| Compound | Symmetry | Case | Theory | Remark | Result | experiment |
|---|---|---|---|---|---|---|
| VTa2AlTl2O10 | Pna21, No. 33 | - | r2SCAN | - | V/N 15.7 Å^3/atom | - |
| Sn2Tl2TeS4 | C2/c, No. 15 | temperature: 300 | Boltzmann equation in r2SCAN+rVV10 | - | isotropically averaged lattice contribution to the thermal conductivity at room temperature (vdW-corrected r2SCAN) 0.60 W m-1 K-1; worst-direction phonon thermal conductivity k_ph at room temperature (Boltzmann transport, r2SCAN) 0.52 W m-1 K-1; r2SCAN Boltzmann-transport lattice thermal conductivity anisotropy (highest/lowest direction) at room temperature 1.30; average phonon linewidth-to-frequency ratio at room temperature from the Boltzmann transport equation with r2SCAN 4.08 %; fraction of the phonon thermal conductivity carried by interband tunneling at room temperature (r2SCAN BTE) 23.15 % | - |
| ZnCN2 | R-3m, No. 166 | - | r2SCAN+rVV10 | - | E_f -0.14 eV/atom | - |
| NiHfGe | F-43m, No. 216 | - | r2SCAN | - | bulk modulus 157 GPa | - |
| ordered YGa0.5Al2.5 | P4/mmm, No. 123 | - | PBEsol | - | ρ_calc 4.24 g/cm^3; formation energy with respect to competing phases 12 meV per atom; DOS at the Fermi level 0.33 per eV per atom | - |
| TaCuRb2Te4 | Fddd, No. 70 | - | r2SCAN+rVV10 | - | V/N 36.1 Å^3/atom | - |
| Fe8OsAl6Si9 | P-1 | temperature: 600 | r2SCAN | - | fractional four-phonon contribution to the inverse lifetime of heat-carrying phonons at 600 K from Boltzmann transport theory at the r2SCAN level 4.6 %; MFP below which phonons contribute 50% of κ_lat at 600 K (r²SCAN, BTE) 33.2 nm | - |
| Ge3P7Se3 | P21, No. 4 | (10-2) surface | r2SCAN+rVV10 | perhaps lowered by a distortion | E_surf 0.38 J/m2 | - |
| Sc2SCl2 | P-3m1, No. 164 | - | r2SCAN+rVV10 | - | width of the transparency window above the lowest plasmon 2.42 eV; hyperbolic window width ΔE 1.17 eV; C*_ab 11; lightness index L* 75; a* (redness/greenness) 5; CIE 1976 colour parameter b* -10 | - |
| ZrB12 | Fm-3m, No. 225 | (110) surface | r2SCAN | perhaps lowered by a distortion | E_surf 2.60 J/m2 | - |
| HfO2 | C2/m, No. 12 | - | G₀W₀@r2SCAN, before the exciton | - | calculated E_g (G0W0, no excitonic correction) 6.48 eV | - |
| Mo3O3N | P63/m, No. 176 | - | r2SCAN | - | calculated band-gap energy 0.00 eV | - |
| Ca2OBr2 | Ibam | carriers: electrons | HSE06 with spin-orbit coupling where it matters, over all directions | - | electron effective mass m* 0.36 mₑ | - |
| Mg3Li2Rb2H5F5 | Immm, No. 71 | - | HSE06 | - | calculated band-gap energy 4.91 eV | - |
| Fe10Ta7HfSb8 | R3m, No. 160 | - | r2SCAN | - | V/N 16.6 Å^3/atom | - |
| HfSrS3 | R-3, No. 148 | - | r2SCAN | - | E_f -2.05 eV/atom | - |
| CdCu2 Laves phase | P63/mmc, No. 194 | - | r2SCAN | - | V/N 14.3 Å^3/atom | - |
| CsGeSb | Pnma, No. 62 | - | r2SCAN | - | magnetic moment per atom 0.00 Bohr magnetons per atom | - |
| AgCaI3 | C2/m, No. 12 | - | r2SCAN | - | magnetic moment per atom 0.00 Bohr magnetons per atom | - |
| SnCa3Te4 | Cmcm, No. 63 | - | r2SCAN+rVV10 | - | ρ_calc 4.85 g/cm^3; formation energy with respect to competing phases 34 meV per atom; energy of cohesion 4.00 eV/atom | - |
| Sr4ONH2 | R-3m | (01-12) surface | r2SCAN+rVV10 | - | E_surf 0.39 J/m2 | - |
| ordered Li3Sn0.5Ge0.5 | P4/mmm, No. 123 | - | PBEsol | - | ρ_calc 3.05 g/cm^3; formation energy with respect to competing phases 21 meV per atom; DOS at the Fermi level 0.32 per eV per atom | - |
| TaAgCs2Te4 | Fddd, No. 70 | - | r2SCAN+rVV10 | - | magnetic moment per atom 0.00 Bohr magnetons per atom | - |
| Ru2TiO6 | P21/c, No. 14 | - | r2SCAN, by a search for non-collinear orders | - | total magnetic moment allowing for noncollinear order 0.00 μB per formula unit | - |
| Nb2TaTi | Fm-3m, No. 225 | - | r2SCAN | - | E_f 0.05 eV/atom | - |
| PdSeS | P212121 | temperature: 300, bands: hse06, carriers: electrons, doping: 19 | AMSET without the carriers' screening of phonons (r2SCAN's bands fitted to HSE06's, with spin-orbit coupling) | - | AMSET electron drift mobility at room temperature 459 cm2/V·s; second-best-axis μ_n at room temperature computed with AMSET 472 cm2/V·s; fraction of electron scattering due to polar phonons in the pure crystal at room temperature 84 %; polar optical phonon scattering rate of electrons in the pure crystal at room temperature 7.0 per ps; electron drift mobility μ computed using AMSET at a carrier density of 10¹⁹ cm⁻³ and 300 K 164 cm2/V·s; AMSET n-type conductivity at room temperature for n = 10¹⁹ cm⁻³ 263 S/cm | - |
| Ba5C24F8 | P3, No. 143 | - | r2SCAN | - | V/N 13.3 Å^3/atom | - |
| RhPtNi2NaCs2Te6 | C2/m, No. 12 | - | r2SCAN+rVV10 | - | calculated band-gap energy 0.60 eV | - |
| AlY2TeSeBr3Cl2 | Pcc2, No. 27 | - | HSE06 | - | calculated band-gap energy 3.29 eV | - |
| SbAsO4 | C2/c, No. 15 | - | HSE06 | - | calculated E_g (direct) 3.56 eV; bandgap calculated with spin–orbit coupling (SOC) 3.46 eV | - |
| Au3PdH | P4/nmm, No. 129 | - | The DFT code's r2SCAN, for its lowest face | - | γ_s 0.87 J/m2; work function Φ 5.18 eV | - |
| BiYO3 | Pnma, No. 62 | - | HSE06+D3 | - | calculated band-gap energy 3.66 eV | BiYO3 (defective fluorite-type cubic, Fm-3m): smallest direct gap = 3.6 eV (film, spectroscopic ellipsometry and optical transmission) |